First-principles data

compound  space group  theory  remark  cell volume per atom [Å3/atom]  experiment
FeOCl  Pmmn, orthorhombic  RPBE  it relaxed far from the starting structure  20.3  volume 16.47 Å³/atom (diffraction)